First-principles data

crystal; space group; system; method; remark; result; measured
tetragonal Sn2Cs2Cl3Br3; P4mm, No. 99; +0.8% biaxial strain in the (110) plane; PET-OMAD-S+D3(BJ) (machine-learned potential); -; "strain energy 0.554 meV/atom; ⟨σ∥⟩ (tension positive) 0.317 GPa"; -
AgI-IV; -; -1.5% biaxial strain in the (001) plane; PBE+D3(BJ); -; lowest optical-branch frequency at the BZ center (negative for an imaginary mode) 44.28 cm⁻¹; -
monoclinic InAl2AsBi2; Cm, No. 8; -; DFT-PBE; -; lowest optical-branch frequency at the BZ center (negative for an imaginary mode) 30.09 cm⁻¹; -
trigonal Sn2HfBa3O9; P-3m1, No. 164; -; DFT-PBEsol; -; cell volume per atom 14 A^3/atom; -
tetragonal Al6Co2Pt; P4/mmm, No. 123; -; DFT-PBE; -; "lattice parameter a 4.196 Å; c-axis lattice parameter 8.135 Å; density 5.504 g/cm³; mean NN distance 2.478 Å; minimum first-shell distance around Al 2.467 Å; longest Al bond length in the first coordination shell 2.967 Å"; -
orthorhombic TiZrSi2; Pmn21, No. 31; -4.5% biaxial strain in the (001) plane; DFT-PBE; -; "density of states within about 0.2 eV of the Fermi energy 0.336 states/eV per atom; strain energy 72.44 meV/atom; ⟨σ∥⟩ (tension positive) -16.70 GPa"; -
ScInN2; R-3m; +2% biaxial strain in the (0001) plane; DFT-PBE; -; "strain energy 11.90 meV/atom; ⟨σ∥⟩ (tension positive) 7.652 GPa"; -
G-phase Al16Co7Zr6; -; +0.5% uniaxial strain along [001]; DFT-PBEsol; -; "density of states within about 0.4 eV of the Fermi energy 0.699 states/eV per atom; strain energy -0.879 meV/atom; σ (uniaxial, tension positive) -0.627 GPa"; -
monoclinic SnSi5Ge6; Cm, No. 8; -; DFT-PBEsol; doubtful: the gap is so narrow that the bands may be inverted; electron effective mass 0.27 m_0; -
tetragonal HfAl2PbO6; P4/mmm, No. 123; -; rev-vdW-DF2; doubtful; orientationally averaged effective hole mass (harmonic average) 0.453 m_0; -
ZrGeO4; Cmmm; +1% uniaxial strain along [100]; DFT-PBEsol; -; "lattice parameter a 6.603 Å; unit-cell parameter b 6.683 Å; c-axis lattice parameter 3.046 Å; density 5.631 g/cm³; mean NN distance 1.950 Å; minimum first-shell distance around O 1.910 Å"; -
FeCo2Ni; P4/mmm; on the lattice of FePt2Ni; DFT-r2SCAN; -; "density of states within about 0.2 eV of the Fermi energy 1.142 states/eV per atom; ⟨vF⟩ 2.847 10⁵ m/s; spin polarization near EF -73.48 %; maximum site-projected spin moment 3.139 μ_B"; -
hexagonal Ga2InSb3; P63mc, No. 186; -; PET-OMat-S (machine-learned potential); -; "elastic modulus C44 19.45 GPa; νH 0.263; hardness (Vickers, empirical estimate) 3.412 GPa; polycrystalline longitudinal elastic wave velocity vl 3.635 km/s; polycrystalline shear wave velocity 2.061 km/s; Debye temperature from elastic wave velocities 214.4 K"; -
hexagonal NiSi; P63/mmc, No. 194; started as NiAs type; GFN1-xTB (tight binding); -; cell volume per atom 14 A^3/atom; NiSi (Pnma): volume 12.10 Å³/atom (diffraction)
trigonal TiVCSn; P3m1, No. 156; -; DFT-PBE; -; "density 5.493 g/cm³; mean NN distance 2.138 Å; lattice parameter a 3.240 Å; c-axis lattice parameter 7.631 Å; average distance from the Ti site to its 3 nearest neighbors 1.982 Å"; -
tetragonal SnSiO4; I41/a, No. 88; -; optB88-vdW; -; electron effective mass 0.27 m_0; -